Simulation summary

At the rev-vdW-DF2 level, Ba4Sb2O (space group I4mm) shows a volume of 36 Å³/atom. Experimentally, Ba4Sb2O (I4/mmm) has a volume of 33.55 Å³/atom (diffraction).

At the AM05 level, B19′ TiNi shows a volume of 13 Å³/atom. As measured, it has a volume of 13.73 Å³/atom (diffraction).